PBEsol gives Sr2Mg2Ag3AuZn2 [C2] an energy of formation of -0.3 eV per atom.

SevenNet-0 (machine-learned potential) predicts that Ta3MoRu10Co2 [I4/mmm, tetragonal] has a transverse speed of sound in a polycrystal of 1.706 km/s and an elastic Debye temperature of 237.0 K.

HSE06 gives the tetragonal GeP (110) surface (5.0 Å thick layer) a calculated band gap of 0.0 eV. Measurements on bulk GeP (C2/m) find a band gap of 0.9 eV.

HSE03 gives the (101) surface of Hf4ZnGa [P4/mcc] (6.1 Å film) a calculated band gap of 0.0 eV.

HSE06 predicts that CaMgV4O10 [Amm2, orthorhombic] has a net moment of 0.2 μB per atom.

PBEsol predicts that calcium substituting for gallium in wolframite-type GaTaO4 [P2/c, monoclinic] (1 in every 4 substituted) has a net spin moment of the cell of 1 μB and a largest spin moment on one atom of 0.124 μB.

r²SCAN predicts that CsHgBrI2 [P2_1/m, monoclinic] has an energy of formation of -1.2 eV per atom.

r²SCAN predicts that scandium substituting for tin in CdGa2SnAs4 [I-42m, tetragonal] (1 in every 5 substituted) (remark: doubtful) has a substitution energy of -1.1 eV.